{"formula": "CaCrF4", "sg": "I4/mcm", "xc": "LDA", "maximum local spin moment [μB]": 3.982}
{"formula": "hexagonal La2O3", "sg": "P-3m1", "case": "N substituting for O (6-fold site), under +1% of biaxial strain in the (0001) plane, 1 in 18", "xc": "LDA", "maximum local spin moment [μB]": 0.872}
{"formula": "GeCrTe3", "case": "2D form", "xc": "revTPSS", "maximum local spin moment [μB]": 3.062}
{"formula": "calcite-type NiCO3", "xc": "PBEsol", "maximum local spin moment [μB]": 1.557, "measured": "ordered moment 1.9 μB (for Ni, at 4.5 K, by neutron diffraction, on a powder)"}
{"formula": "VSnS4", "case": "2D form", "xc": "HSEsol", "maximum local spin moment [μB]": 1.223}
{"formula": "RhCuF8", "sg": "Imm2", "xc": "HSE06", "maximum local spin moment [μB]": 0.992}
{"formula": "Cu2FeGeS4", "sg": "Fmm2", "xc": "rSCAN", "maximum local spin moment [μB]": 3.307, "measured": "Cu2FeGeS4 (I-42m): ordered moment 3.5 μB (for Fe, give or take 0.3, at 4.2 K, by neutron diffraction, on a powder)"}
{"formula": "beta-Si3N4", "case": "carbon atom occupying a nitrogen lattice site (C_N) (site 1 of 2), substituted fraction x = 1/16", "xc": "vdW-DF-cx", "maximum local spin moment [μB]": 0.521}
{"formula": "Cr2Cl3Br3", "case": "2D form", "xc": "PBEsol", "maximum local spin moment [μB]": 2.801}
{"formula": "CdCl2-type NiI2", "sg": "R-3m", "case": "2D form, 3-layer-thick film", "xc": "PBE+D3(BJ)", "remark": "not the ground state", "maximum local spin moment [μB]": 1.229}
{"formula": "MnCl3", "sg": "P3212", "case": "2D form, 1L", "xc": "rVV10", "remark": "not the ground state", "maximum local spin moment [μB]": 3.422}
{"formula": "CdNiO2", "sg": "R-3m", "xc": "PBE", "maximum local spin moment [μB]": 1.505}
{"formula": "Mn3O4", "sg": "I41/amd", "xc": "PBEsol", "remark": "not the ground state; doubtful: the moment doesn't fit the electron count, so bands are partly filled on this k-mesh", "maximum local spin moment [μB]": 4.237, "measured": "ordered moment 4.2 μB (give or take 0.1, for Mn²⁺ on the tetrahedral site, the largest, at 10 K, by neutron diffraction, on a powder of the natural mineral)"}
{"formula": "O3-type NaCrS2", "xc": "LAK", "maximum local spin moment [μB]": 3.057, "measured": "ordered moment 3 μB (O3-type layered, rhombohedral, for Cr, quoted experimental value)"}
{"formula": "thortveitite-type Mn2V2O7", "case": "(110)-oriented surface, 10.2 Å thick film", "xc": "PBE+U", "maximum local spin moment [μB]": 4.633}
{"formula": "2H-BaMnO3", "sg": "P63/mmc", "xc": "PBEsol", "maximum local spin moment [μB]": 2.675, "measured": "ordered moment 1.31 μB (for Mn, 1.7 K, neutron powder diffraction)"}